Calculated properties

| Compound | Space group | Case | Functional | Remark | Result | observed |
|---|---|---|---|---|---|---|
| delafossite LaCuO₂ | R3̄m, #166 | biaxially strained by +2.4% in the (0001) plane | r²SCAN | - | minimum optical phonon frequency ω_min at the Γ point (imaginary modes negative) 110.2 cm⁻¹ | - |
| RbCa₂TaO₅ | Immm, #71 | - | GW (G0W0 from HSE06) | - | calculated bandgap energy 5.64 eV | - |
| CoSi | Pnma | +1% uniaxial strain along [010], other dimensions held | GGA-PBEsol | without LO-TO splitting | top zone-centre optical mode 457 cm⁻¹ | unstrained CoSi (B20 cubic, P213): highest zone-centre phonon 423.4 cm⁻¹ (single crystal, 40 K, inelastic neutron scattering) |
| V2MoIr | Fm-3m | - | SG4 | - | calculated bandgap energy 0.00 eV | - |
| Si₂CGe | P6₃mc, #186 | (0001)-plane biaxial strain: -2.25%, cell clamped out of plane | GGA-PBEsol | - | electrical resistivity at 300 K 41.8 μΩ·cm | - |
| Ba3SrTa2O9 | P-3m1 | -1.2% biaxial strain in the (10-10) plane | GGA-PBEsol | - | minimum optical phonon frequency ω_min at the Γ point (imaginary modes negative) -117.6 cm⁻¹ | - |
| MnSc₂S₂Se₂ | P1, #1 | - | HSE06 | - | density ρ 3.130 g cm⁻³; cell length a 5.744 Å; b 5.802 Å; c 7.098 Å; mean Sc-site bond distance (CN = 4) 2.508 Å | - |
| Hf₂CN | Pmma, #51 | - | HSE06 | - | calculated bandgap energy 0.00 eV | - |
| wurtzite CdTe | P6₃mc, #186 | applied [112̄0]–[11̄00] shear of +1.5% | HSE06 | - | calculated bandgap energy 1.51 eV | CdTe (P63mc): band gap 1.47 eV (film, UV-Vis absorption) |
| Ba₂Te₂SeS | P1, #1 | biaxially strained by -2.4% in the (001) plane | r²SCAN | - | atomic volume 35.9 Å³/atom | - |
| Ca₃Al₄Zn₂ | P6̄2m, #189 | - | GGA-PBEsol | - | bulk modulus B0 54 GPa | - |
| monoclinic ZnWO₄ | - | uniaxial strain ε = +2% along [010] | HSE06+BSE | - | ground-state direct-exciton binding energy 0.418 eV; lowest bright exciton energy 4.163 eV; refractive index n at 589 nm with electron-hole interaction 2.315 | unstrained ZnWO4 (P2/c): refractive index 2.19 (single crystal, at 633 nm) |
| Rh3Sn | I4/mmm | -1% biaxial strain in the (100) plane | SevenNet-l3i5 (machine-learned potential) | - | atomic volume 15.6 Å³/atom | - |
| InAl3N2Sb2 | Cm | - | BEEF-vdW | - | N(E) within ~0.2 eV of EF 0.235 states/eV per atom | - |
| Nb₂PtAu | P4/mmm, #123 | keeping the Nb₂PtNi lattice | GGA-PBEsol | - | electrical resistivity at 300 K 8.8 μΩ·cm | - |
| Zn₃CuO₄ | Pm3̄m, #221 | - | r2SCAN+D3(BJ) | - | N(E) within ~0.4 eV of EF 0.181 states/eV per atom; maximum zone-centre phonon frequency ω_max of the modelled cell 482.4 cm⁻¹ | - |
| chalcopyrite-type ZnSnSb₂ | - | biaxially strained by +2.4% in the (001) plane | GGA-PBEsol | without LO-TO splitting | top zone-centre optical mode 192 cm⁻¹ | - |
| SnZrSiGeO₇ | P1, #1 | - | HSE06+BSE | - | ground-state direct-exciton binding energy 0.593 eV; lowest bright exciton energy 3.600 eV; refractive index n at 589 nm with electron-hole interaction 2.144 | - |
| Pt7Ni2 | P-31m | +2.4% biaxial strain in the (11-20) plane | SevenNet-0 (machine-learned potential) | - | E_strain 13.46 meV per atom; mean in-plane stress σ∥ (positive = tensile) 5.924 GPa | - |
| Pd3AgAuSn | Pm | - | LDA | - | atomic volume 15.7 Å³/atom | - |
| Pt6CdAg3 | Pm | +2.25% biaxial strain in the (010) plane, other dimensions held | mBEEF | - | N(E) within ~0.2 eV of EF 0.634 states/eV per atom | - |
| Mg3Hg3Zn2O8 | P4mm | on the lattice of Mg3Cd3Zn2O8 | GGA-PBEsol | - | N(E) within ~0.4 eV of EF 0.083 states/eV per atom | - |
| CdPb₃SSeTe₂ | Cm, #8 | - | LDA | - | transverse elastic wave velocity in the polycrystal 1.649 km/s; Debye temperature derived from elastic moduli 177.3 K | - |
| VSn₃Se₈ | P2/m, #10 | - | r²SCAN | - | calculated bandgap energy 0.00 eV | - |